crystal, symmetry, system, functional, remark, result, observed
2H-MoTe2, -, +2.4% [11-20]/[0001] shear strain, HISS+SOC, -, theoretical smallest direct gap 1.246 eV, unstrained MoTe2 (P63/mmc): smallest direct gap 1.06 eV (spectroscopic ellipsometry)
AgCuCdGeS4, I-4, -, M06-SX, -, volume 21 Å3/atom, -
ordered CsLaZn0.5Cd0.5S3, Amm2, -, DFT (PBEsol), -, E_form -1.5 eV atom⁻¹, -
ordered MgSi0.5Ge0.5Se3, R3, -, DFT (PBEsol), doubtful: the gap is so narrow that the bands may be inverted, orientationally averaged effective hole mass (harmonic average) 0.483 m_e, -